First-principles data

| Crystal | Space group | Theory | Result | lab value |
|---|---|---|---|---|
| cubic silicon diarsenide | - | SCAN | lattice constant a 6.028 Å | a = 6.023 Å (diffraction) |
| europium (Eu) | #229 | PBE+D3 | longitudinal wave velocity vl 2.09 km s⁻¹; shear-wave speed 1.21 km s⁻¹; Debye temperature TD 109 K | Eu (bcc, Im-3m): Debye temperature = 127 K |
| FeB-type YPt | - | DFT-LDA | lattice constant a 6.880 Å; unit-cell edge length b 4.443 Å; cell parameter along the c axis 5.455 Å | - |
| cubic perovskite caesium calcium chloride | - | optB86b-vdW | lattice constant a 5.366 Å | a = 5.399 Å (cubic perovskite, 260 K, neutron powder diffraction) |
| (NH4)6Sb4(SO4)3F12 | P3 | r²SCAN | mean atomic volume 10.3 Å³/atom | - |
| Cs2ZnGe3Se8 | P212121 | r2SCAN+rVV10 | calculated VBM–CBM gap 1.71 eV | band gap = 2.31 eV (orthorhombic) |
| cubic lanthanum sesquioxide | - | HSEsol | calculated VBM–CBM gap 4.84 eV | La2O3 (C-form, Ia-3): optical gap = 5.6 eV (film, onset of strong absorption, UV absorption edge) |
| rock-salt lanthanum monotelluride | - | vdW-DF2 | mean atomic volume 37.4 Å³/atom | volume = 33.32 Å³/atom (diffraction) |
| braunite Mn₇SiO₁₂ | - | PBE0 | bulk modulus B 192 GPa | - |
| Co2VGa | Fm-3m | OFR2 | site-resolved spin magnetic moment of Co 0.96 Bohr magnetons; site-resolved spin magnetic moment of V 0.19 Bohr magnetons | - |
| CsCl-type RuGa | - | vdW-DF3-opt2 | net spin moment 0.00 Bohr magnetons per atom | - |
| CsH2PO4 | P21/m | rVV10 | longitudinal wave velocity vl 3.56 km s⁻¹; shear-wave speed 1.87 km s⁻¹; Debye temperature TD 246 K | - |